{"formula": "NbIr", "case": "(101) film, about 9 Å thick, with V for the outermost Nb", "xc": "PBEsol", "net magnetization [μ_B/atom]": 0.26}
{"formula": "hexagonal AuCu6Ga", "sg": "P-6m2", "case": "neutral vacant Cu site (Va(Cu)) (site 2 of 2), 24-atom cell", "xc": "r2SCAN", "average displacement of first-nearest-neighbor atoms away from the defect site [Å]": -0.023, "largest displacement of a host atom [Å]": 0.079}
{"formula": "monoclinic SnGe5C2", "sg": "Cm", "xc": "PBEsol", "remark": "doubtful: it relaxed to a cell whose proportions differ from the given one's by over 8%", "density of electronic states g(E) within roughly 0.4 eV on either side of the Fermi level [states/eV per atom]": 0.076}
{"formula": "cubic V2MoFe", "sg": "Fm-3m", "case": "(110) slab, 8.3 Å film", "xc": "mTASK", "WF [eV]": 4.23}
{"formula": "Mo4Ni3", "sg": "Cmmm", "case": "Mn substituting for Mo (15-fold site), 1 in 16", "xc": "PBEsol", "substitutional energy [eV]": 0.32}
{"formula": "Cd4HgS4Te", "sg": "Cm", "case": "(010) surface, 6.3 Å film", "xc": "LDA", "computed direct band gap [eV]": 1.585}
{"formula": "body-centered cubic Mo", "case": "Sc at a substitutional site (Sc(Mo)), 1 in 32", "xc": "PBEsol", "remark": "doubtful", "substitutional energy [eV]": -0.27}
{"formula": "rhombohedral Fe6CoPd", "sg": "R-3m", "case": "Ru dopant on a Fe site (Ru(Fe)) (next to 1 Co, 10 Fe and 3 Pd), 1 in 24", "xc": "r2SCAN", "density of electronic states g(E) within roughly 0.4 eV on either side of the Fermi level [states/eV per atom]": 0.551, "spin polarisation in the vicinity of the Fermi level [%]": -48.24, "net spin magnetisation per cell [μB]": 75.07, "largest local magnetic moment (spin contribution) [μB]": 3.100}
{"formula": "monoclinic TaO2", "sg": "P21/c", "xc": "MACE-MPA-0 (machine-learned potential)", "volume per atom [Å^3/atom]": 11.9, "measured": "TaO2 (I41/a): volume = 11.31 Å³/atom (diffraction)"}
{"formula": "monoclinic W2Mo3S6Se4", "sg": "Cm", "case": "neutral vacant W site (Va(W)) (next to 3 S and 3 Se), 30-atom cell", "xc": "r²SCAN+rVV10", "remark": "doubtful: the moment doesn't fit the electron count, so bands are partly filled on this k-mesh", "computed HOMO-LUMO gap [eV]": 0.000}
{"formula": "cubic HfZrCr4", "sg": "F-43m", "xc": "WC", "density of electronic states g(E) within roughly 0.4 eV on either side of the Fermi level [states/eV per atom]": 0.808}
{"formula": "MgScSe2", "sg": "R3m", "case": "S substituting for Se (site 1 of 2), 1 in 14", "xc": "LDA", "density of electronic states g(E) within roughly 0.4 eV on either side of the Fermi level [states/eV per atom]": 0.516}
{"formula": "AsP", "sg": "P2/m", "case": "sheet, 1 layer", "xc": "HSE06+D3(BJ)", "computed energy gap [eV]": 2.49, "measured": "bulk AsP (alloy, Cmce): band gap = 0.23 eV (FTIR absorption)"}
{"formula": "MgB2C2", "sg": "Pnnm", "case": "(001) surface, 9.7 Å film", "xc": "mBEEF", "remark": "doubtful: it includes the strain energy of another functional's geometry", "surface formation energy [J m-2]": 2.57}
{"formula": "Cs4IrO4", "sg": "C2/m", "case": "(010) surface, 10.0 Å film", "xc": "HSE06", "remark": "doubtful", "computed energy gap [eV]": 1.78}
{"formula": "cinnabar HgTe", "case": "Bi dopant on a Hg site (Bi(Hg)), 1 in 12", "xc": "HSE06", "remark": "doubtful: it includes the strain energy of another functional's geometry", "substitutional energy [eV]": 0.81}
{"formula": "tetragonal BiNbO4", "sg": "I41/a", "case": "neutral vacant Nb site (Va(Nb)), 24-atom cell, from the pure elements", "xc": "TM", "remark": "doubtful: it includes the strain energy of another functional's geometry", "ΔEf [eV]": 13.57}
{"formula": "orthorhombic MgVO3", "sg": "Cmcm", "case": "Zn dopant on a vanadium site (Zn(V)), 12.5% Zn", "xc": "BEEF-vdW", "net spin magnetisation per cell [μB]": 5.001, "largest local magnetic moment (spin contribution) [μB]": 0.919}
{"formula": "orthorhombic ZnSe", "sg": "Pmmn", "case": "(100) slab, 8.0 Å film", "xc": "HSE03", "computed energy gap [eV]": 2.66, "measured": "bulk ZnSe (phase not stated): band gap = 2.7 eV (300 K, direct; zincblende and wurtzite not distinguished)"}
{"formula": "tetragonal Mn3Fe3PtCo", "sg": "P4mm", "xc": "r2SCAN", "cell parameter a [Å]": 3.705, "lattice parameter c [Å]": 7.835, "crystal density [g/cm3]": 9.052, "average nearest-neighbor distance [Å]": 2.620, "mean bond length at the Co site for 12-fold coordination [Å]": 2.662}
{"formula": "tetragonal Mg2SSe", "sg": "I-42d", "case": "(110) slab, 12.3 Å film", "xc": "r2SCAN", "electron affinity χ [eV]": 2.92}
{"formula": "Sc8C2N3", "sg": "C2/m", "xc": "PET-OMAD-S (machine-learned potential)", "volume per atom [Å^3/atom]": 14.7}
{"formula": "Ni4Cu4Zn", "sg": "I4/mmm", "xc": "HSE06", "computed energy gap [eV]": 0.00}
{"formula": "rhombohedral Ti2Ni2Zn3", "sg": "R-3m", "xc": "PBEsol", "lowest ω_opt(Γ) (< 0 if imaginary) [1/cm]": 102.7}
{"formula": "rhombohedral InSb3SeTe5", "sg": "R3m", "case": "neutral Se antisite on the Sb site (Se(Sb)) (site 3 of 3), 40-atom cell", "xc": "r²SCAN+D3(BJ)", "remark": "doubtful", "density of electronic states g(E) within roughly 0.4 eV on either side of the Fermi level [states/eV per atom]": 0.184}
{"formula": "monoclinic PtCu5", "sg": "Cm", "case": "Au dopant on a Cu site (Au(Cu)) (site 5 of 5), 1 in 30", "xc": "PET-OMat-S (machine-learned potential)", "substitutional energy [eV]": 0.19}
{"formula": "HgIn2PbCl4", "sg": "C2/m", "xc": "PET-OMat-S+D3(BJ) (machine-learned potential)", "formation energy per atom [eV atom⁻¹]": -1.04}
{"formula": "WMoSSe3", "sg": "P21/m", "case": "neutral W vacancy, 24-atom cell, from the pure elements", "xc": "PET-OMat-S+D3(BJ) (machine-learned potential)", "ΔEf [eV]": 4.76}
{"formula": "orthorhombic Cs3RbGe2Cl6Br2", "sg": "Amm2", "xc": "LDA", "directional harmonic mean hole mass ⟨1/mh*⟩⁻¹ [m0]": 0.243}
{"formula": "L11 PtCu", "case": "Cd dopant on a Pt site (Cd(Pt)), 6.25% Cd", "xc": "EV93", "density of electronic states g(E) within roughly 0.4 eV on either side of the Fermi level [states/eV per atom]": 0.497}
{"formula": "monoclinic HfZrTiPd2Ni2As4", "sg": "Pm", "xc": "r2SCAN", "crystal density [g/cm3]": 8.669, "average nearest-neighbor distance [Å]": 2.472, "cell parameter a [Å]": 6.444, "lattice parameter b [Å]": 3.824, "lattice parameter c [Å]": 7.366, "∠(a, c) of the conventional cell [deg]": 90.78}
{"formula": "orthorhombic Y2ZrCo2", "sg": "Immm", "case": "(100) slab, 3.8 Å film", "xc": "PBEsol", "WF [eV]": 2.93}